Computed values

When CdMn3Te4 in P-3m1, No. 164 (1.5 GPa) is calculated with PBE, the net spin moment is 0.61 μB per atom.
We ran PBEsol on CrB-type CaSi in Cmcm (at 6 GPa) (remark: doubtful) and found that its Fermi velocity averaged over the Fermi surface is 3.401 10⁵ m/s.
We ran PBE on Cd2CrO4 in I4/mmm, No. 139 (5 GPa) and found that its cell length a is 3.647 Å, its unit-cell edge length c is 12.18 Å, its D_calc is 6.987 g/cm3, its mean NN distance is 1.985 Å, its shortest center-to-vertex distance in the Cr coordination polyhedron is 1.823 Å and its maximum first-shell Cr–neighbour separation r_max is 1.997 Å.
In the lab, Sb2Te3 (rhombohedral, R-3m) at ambient pressure shows a highest zone-centre phonon of 165 cm⁻¹ (Raman spectroscopy). When Sb2Te3 in R-3m (at 3 GPa) is calculated with PBE+D3(BJ) (remark: without LO-TO splitting), the highest phonon wavenumber at q = 0 (without LO–TO splitting) is 174 cm⁻¹.
When Pt3Pd3Si2 in Pmmm, No. 47 is calculated with PET-OMat-S (machine-learned potential), the V/N is 14.7 Å³ per atom.
We ran PBE+U on Eu2YGe3Si2 in Fdd2, No. 43 and found that its maximum local spin moment is 6.710 Bohr magnetons.
When BaCaF4 in R-3m, No. 166 ((11-20)-plane biaxial strain: +0.75%) is calculated with PBE (remark: doubtful), the hole eff. mass (directional harmonic avg.) is 3.667 m0.
When HfZrO4 in P-42_1m, No. 113 is calculated with PBEsol, the V/N is 12.5 Å³ per atom.
We ran revPBE on alpha-MoSi2 in I4/mmm and found that its D(E) averaged from about 0.2 eV below to about 0.2 eV above E_F is 0.087 states/eV per atom and its total energy with respect to the P6222 structure is -27.04 meV per atom.
When SnSiO4 in Pmma, No. 51 (4.5 GPa) is calculated with r2SCAN, the V/N is 21.3 Å³ per atom.
When a two-dimensional (2D) nanosheet of CdCl2 is calculated with PBEsol, the lowest ω_opt(Γ) (< 0 if imaginary) is 125.1 cm⁻¹.
We ran B3PW91 on SnSiGe2 in I-42d, No. 122 (uniaxial [001] strain of -1%) and found that its calculated band gap is 1.10 eV.